First-principles data

r²SCAN gives Sr3Ga4O9 (P-1) a volume per atom of 15.1 Å3/atom.
r²SCAN gives TcCoSi4 (I4/mcm) a volume per atom of 13.1 Å3/atom.
r2SCAN+rVV10 predicts that KAgSe (P4/nmm) has a volume per atom of 25.4 Å3/atom. In experiments on it, the volume is 25.84 Å³/atom (diffraction).
r²SCAN predicts that Ni5Cu6 (C2/m) has a volume per atom of 10.9 Å3/atom.